Calculated properties

## L10 PdHg
vdW-DF-cx results
density of states N(E) averaged over approximately E_F ± 0.4 eV: 0.301 states/eV per atom

## chalcopyrite CuInSe₂ (110) in I4̄2d, 4.2 Å thick layer
PET-OMAD-S (machine-learned potential) results
surface energy γ: 0.34 J/m^2

## ordered Hf₀.₇₅Zr₀.₂₅O₂ in I4̄2m
PBEsol results
V/N: 10.9 Å³ per atom

## ordered Zn₀.₂₅Cd₀.₇₅O in Pm3̄m
PBEsol results
remark: doubtful: the cell and its end members may not have kept one structure
CdO–ZnO mixing energy (Fm3̄m endmembers as reference): 72.27 meV atom⁻¹

## Bi₃Sb₃Se₃Te₅S, two-dimensional crystal
HSE06 results
remark: doubtful
electron affinity: 4.17 eV

## B20 CoGe (001), 4.6 Å thick layer
LDA results
surface energy γ: 1.65 J/m^2

## ordered Ta₁.₅Nb₀.₅CrC₃ in Pmm2
LDA results
remark: doubtful: it includes the strain energy of another functional's geometry
Ta₅NbC₆–Cr₅NbC₆ mixing energy (Pmmm endmembers as reference): 47.25 meV atom⁻¹

## TiTaGe₂ (010) in Amm2, 8.9 Å thick layer
PBE results
remark: doubtful: it includes the strain energy of another functional's geometry
surface energy γ: 1.66 J/m^2

## cubic SrF₂ (311) in Fm3̄m, 8.8 Å thick layer
PBE results
electron affinity: 1.48 eV

## Bi₂SbTe₃ in P3m1, neutral Te-site vacancy (VTe) (site 4 of 6), 36-site supercell, all Δμ = 0 relative to the elemental phases
PET-OMat-S+D3(BJ) (machine-learned potential) results
formation energy: 1.54 eV

## AlBP₂ in Cm
PBE0 results
theoretical energy gap: 2.67 eV

## LaNi₂Ge₂ (100) in I4/mmm, 6.2 Å thick layer
PW91 results
workfunction: 3.55 eV

## In₂AlBP₄ in Cm
PET-MAD-S 1.6+D3(BJ) (machine-learned potential) results
E_f: -0.22 eV atom⁻¹

## alpha-CdSO₄, P-on-O substitution (PO) (site 3 of 3), substituted fraction x = 1/16
r2SCAN results
net spin magnetic moment per cell: 1 μ_B
largest atomic spin magnetic moment: 0.342 μ_B

## CoNiGe₂ (010) in Pmc2₁, 11.9 Å thick layer
PBEsol results
density of states N(E) averaged over approximately E_F ± 0.2 eV: 0.401 states/eV per atom

## IrO₂, (100)-cut slab, ca. 11 Å thick, outermost oxygen exchanged for sulfur
PBE results
mean nearest-neighbour distance: 2.013 angstrom
vertical height h between the lowest and highest atoms: 11.95 angstrom
separation between a replacement atom and the closest atom in the rest of the thin film: 2.183 angstrom

## MgZn2S3 in Cc, (010) surface, 11.5 Å film
LDA results
electron affinity: 3.62 eV

## high-temperature clinoenstatite (MgSiO₃) in C2/c
SevenNet-0 (machine-learned potential) results
V/N: 11.2 Å³ per atom
measured: MgSiO3 (Pbca): volume = 10.43 Å³/atom (diffraction)

## Ba₂Sn (010) in Pnma, 5.7 Å thick layer
LDA results
remark: doubtful: it includes the strain energy of another functional's geometry
surface energy γ: 0.58 J/m^2

## InGa₂Sb₃ in Cm, neutral Ga-site vacancy (VGa), 30-site supercell, all Δμ = 0 relative to the elemental phases
PBE results
remark: doubtful
formation energy: 2.04 eV

## PdNiGeSi in Pmm2, (110) surface, 9.3 Å film
PBEsol results
workfunction: 4.71 eV

## InAlP2 in Cm, (010) surface, 8.0 Å film
MACE-MPA-0 (machine-learned potential) results
surface energy γ: 0.62 J/m^2

## Sn₅SiGe₆ in P31m
PET-MAD-S 1.6 (machine-learned potential) results
bulk modulus: 54 GPa

## HfSnS4 in I41/a, (110) surface, 8.8 Å film
PBE0@PBE results
electron affinity: 4.50 eV